First-principles data

chalcopyrite silver gallium selenide / DFT-HSE06 / calculated direct band gap: 1.39 eV / mass per unit volume: 5.54 g/cc / ΔE vs. competing phases: -65 meV/atom [experiment: band gap = 1.8 eV (chalcopyrite, 298 K, direct), density = 5.84 g/cm³ (chalcopyrite, X-ray)]
AgBrCl (space group No. 139) / DFT-HSE06 / calculated direct band gap: 2.19 eV
BaSn2As2 (space group No. 166) / vdW-DF3-opt2 / average volume per atom: 29.6 Å³ per atom
HfOBr2 (space group No. 44) / r2SCAN+rVV10 / net magnetization: 0.00 μB/atom
KTaO3 (potassium tantalate) (space group No. 221) / PBEsol, harmonic / lowest Γ-point optical phonon frequency (PBEsol, negative if imaginary): 56 cm⁻¹ / PBEsol wavenumber of the highest mode at q = 0 with no LO-TO correction: 527 cm⁻¹ / PBEsol-calculated frequency of the lowest-lying cell-doubling phonon (negative for an unstable mode): 52 cm⁻¹ / largest imaginary phonon frequency from PBEsol (shown as negative, 0 if none): 0 cm⁻¹ / PBEsol highest phonon frequency ω_max: 916 cm⁻¹ / centroid of the PBEsol phonon density of states: 312 cm⁻¹ [experiment: highest zone-centre phonon = 546 cm⁻¹ (single crystal, 300 K, hyper-Raman scattering)]
Ga3Si2HSe3 (space group No. 164) / r2SCAN+rVV10 / E_form: -0.43 eV atom⁻¹
SiPCl (space group No. 164) / r2SCAN+rVV10 / hole effective mass in the heaviest direction: 3.51 m_0 / vertical energy spacing from the valence band edge to the next band below: 0.00 eV / closest approach in energy of the next band to the lowest conduction band in the vicinity of the CBM: 0.07 eV / closest approach in energy of the top valence band to the next lower band around the VBM: 0.00 eV / limited electron density-of-states effective mass: 1.69 m_0
Li2SeCl6 (space group P1), gap: HSE06, wavelength: 589, thickness: 500 / r2SCAN+rVV10 with independent particles and HSE06's gap, at 589 nm / refractive index at 589 nm (for photon energies below the direct gap): 2.28 / Δn at 589 nm (for hν < direct Eg): 0.057
Li2Mo3Ir15 (space group No. 65) / DFT-PBEsol / net magnetization: 0.00 μB/atom
ScTi3C4 (space group No. 166) / DFT-r2SCAN / calculated Eg: 0.00 eV
RbKPtTe2 (space group No. 44), temperature: 300, bands: hse06, carriers: holes, doping: 19 / strained cells' stresses (r2SCAN+rVV10) / longitudinal modulus used as AMSET input: 43 GPa
CdSiN2 (space group I-42d) / DFT-HSE06 / net magnetization: 0.00 μB/atom